Cs2Cr(SO4)2·6H2O (P21/c): theory against experiment

Volume
- lab: 11.90 Å³/atom (100 K, diffraction)
- lab: 11.99 Å³/atom (293 K, diffraction)
- calculated, r2SCAN+U: 12.02 Å³/atom